{"compound": "orthorhombic Ga6InAs5P2", "space_group": "No. 44", "method": "GFN1-xTB (tight binding)", "atomic volume [Å³/atom]": 24}
{"compound": "Ti2TaRu", "space_group": "Ama2", "method": "DFT-PBEsol", "atomic volume [Å³/atom]": 16}
{"compound": "stillwellite-type calcium borophosphate", "method": "DFT (LDA)", "atomic volume [Å³/atom]": 10, "lab value": "volume = 10.65 Å³/atom (diffraction)"}
{"compound": "tetragonal Ag4NiPt5", "space_group": "No. 123", "method": "MACE-MPA-0 (machine-learned potential)", "atomic volume [Å³/atom]": 16}
{"compound": "MgPb3Sn2S6", "space_group": "P3m1", "system": "-0.5% biaxial strain in the (0001) plane", "method": "SevenNet-0 (machine-learned potential)", "atomic volume [Å³/atom]": 25}
{"compound": "orthorhombic Ti4C3O", "space_group": "No. 65", "method": "DFT-PBEsol", "atomic volume [Å³/atom]": 10}
{"compound": "tetragonal Tl2GeTe", "space_group": "No. 122", "method": "DFT-PBEsol", "atomic volume [Å³/atom]": 35}
{"compound": "orthorhombic V5Hf", "space_group": "No. 65", "method": "MACE-MPA-0 (machine-learned potential)", "atomic volume [Å³/atom]": 15}